Formula	Symmetry	System	Method	Remark	Result	measured
LiLuSi2O6	R-3	-	OFR2	-	mean electron effective mass 0.57 m_e	-
Zn2GeTe4	I-42m	[100] axis strained uniaxially by +1.5%	HSE	-	calculated band gap 1.36 eV	-
Hg2Cd3S4Se	R3m	under biaxial strain of +3% in the (0001) plane	r²SCAN	without LO-TO splitting	highest zone-center phonon frequency 279 cm-1	-
GaAl3P3Sb	P3m1	-	PBE0	-	calculated smallest direct gap 1.230 eV	-
RbFeSe2	C2/c	+1.6% biaxial strain parallel to (010), zero out-of-plane strain	DFT-LDA	-	largest spin moment on one atom 2.940 μB	unstrained RbFeSe2 (C2/c): ordered moment 2.66 μB (for Fe, moment perpendicular to chain)
GaAl3N4	R-3m	+1.5% uniaxial strain along [1-100]	r²SCAN	-	lattice constant c 28.29 Å; density 4.989 g/cm³; mean distance to the nearest neighbour 2.030 Å; shortest distance from Al to its first shell of neighbours 2.019 Å; longest distance from Al to its first shell of neighbours 2.064 Å; mean transverse strain -0.244 %	-
beryllium selenide	P-3m1	-	AFQMC	-	cohesive energy 3.962 eV/atom	BeSe (F-43m): cohesive energy 725 kJ/mol, or 3.76 eV per atom (heats of formation)
Ra2LaRuO6	Fm-3m	-	GGA-PBEsol	not the ground state	net magnetic moment 0.30 μB/atom	-
BaSrSbF	P4/nmm	on the lattice of BaSrBiF	r²SCAN	-	lowest optical phonon at the zone centre (negative if imaginary) 25.71 cm⁻¹; mean electronic relative permittivity 5.853; long-wavelength refractive index (mean over directions) 2.419	-
LiGaSeS	I212121	-	WC	-	hole mass (harmonic mean over directions) 0.508 m_e; energy of mixing from LiGaS2 and LiGaSe2 in the I-42d structure 3.230 meV/atom	-
InGaSb2	P3m1	-	HSE	-	lowest optical phonon at the zone centre (negative if imaginary) 37.46 cm⁻¹	-
Li2TiO3	Cmmm	-	SevenNet-0+D3(BJ) (machine-learned potential)	-	formation energy -2.72 eV/atom	Li2TiO3 (C2/c): formation enthalpy -1670.7 kJ/mol (298.15 K)
In4P2AsSb	P3m1	-	PET-OMat-S (machine-learned potential)	-	bulk modulus 47 GPa	-
CuHfN2	P3m1	-	GGA-PBEsol	-	bulk modulus 204 GPa	-
PbCdTe2	P3m1	-	rVV10	-	volume 35.6 Å³/atom	-
Hf4PdAl	I422	-	mBEEF	-	density of states within about 0.2 eV of the Fermi level 0.995 states/eV per atom	-
LiTaIrAl	F-43m	under biaxial strain of +1.5% in the (001) plane	r²SCAN	-	volume 14.6 Å³/atom	-
NbIO4F2	P1	-	SCAN+rVV10	-	volume 14.2 Å³/atom	-
NiTe	R3m	-	r²SCAN	-	calculated band gap 0.00 eV	-
Hf2Ge	I4/mcm	-3% biaxial strain in the (001) plane, other dimensions held	GGA-PBEsol	-	lowest optical phonon at the zone centre (negative if imaginary) 101.2 cm⁻¹	-
InGaPAs	Pmm2	-	GGA-PBEsol	-	lowest optical phonon at the zone centre (negative if imaginary) 67.29 cm⁻¹; mean lattice thermal conductivity at 300 K 25.64 W/(m K); mean lattice thermal conductivity at 300 K with a single isotope of each element 25.83 W/(m K)	-
Zn2SeTe	I-42d	-	PET-OMat-S+D3(BJ) (machine-learned potential)	-	volume 25.3 Å³/atom	-
Ta3AlC2 MAX phase	-	under 8 GPa	GGA-PBEsol	-	volume 12.6 Å³/atom	Ta3AlC2 (P63/mmc) at ambient pressure: volume 13.32 Å³/atom (293 K, diffraction)
MgCd2Zn2S5	R3m	-	vdW-DF2	-	calculated smallest direct gap 1.489 eV	-